monoclinic VMoSiGe3 in Cm was studied in LDA (remark: doubtful: it includes the strain energy of another functional's geometry), where its alloy formation enthalpy from the C2/m parent compounds VMoSi4 and VMoGe4 equals 17.47 meV atom⁻¹.
tetragonal BaSrPdO2Se in I4/mmm was studied in GGA-PBEsol, where its DOS within ~0.4 eV of EF equals 0.658 states/eV per atom, its G_Hill equals 31.96 GPa, its Hill Young's modulus EH equals 83.55 GPa, its elastic tensor component C11 equals 151.2 GPa, its elastic tensor component C12 equals 71.09 GPa and its elastic tensor component C13 equals 41.88 GPa.
monoclinic AgZnVS2O2 in C2 was studied in PBEsol+U, where its atomic volume equals 18.3 Å^3/atom.
KLi2AsS4 in I-42m was studied in GGA-PBEsol, where its ω_max(Γ) of the simulation cell equals 406.1 cm⁻¹, its G_Hill equals 15.98 GPa, its Hill Young's modulus EH equals 40.58 GPa, its elastic tensor component C11 equals 58.04 GPa, its elastic tensor component C12 equals 26.55 GPa and its elastic tensor component C13 equals 18.79 GPa.
Ba2IBr3 in P-4m2 was studied in PET-OMat-S+D3(BJ) (machine-learned potential), where its bulk modulus K equals 24 GPa.
Within LDA, GeBi2Te4 in R-3m (-3.6% uniaxial strain along [1-100]) is found to have an atomic volume of 30.8 Å^3/atom. When unstrained GeBi2Te4 (R-3m) is measured, the volume is 29.61 Å³/atom (diffraction).
orthorhombic BaZnO2 (barium zincate) in Cmcm (biaxially strained by -1.5% in the (001) plane) was studied in LDA, where its atomic volume equals 14.4 Å^3/atom. Measurements on unstrained BaZnO2 (P3121) find a volume of 17.00 Å³/atom (diffraction).
Within SevenNet-0 (machine-learned potential), monoclinic Ge3CO8 in C2 is found to have an atomic volume of 15.8 Å^3/atom.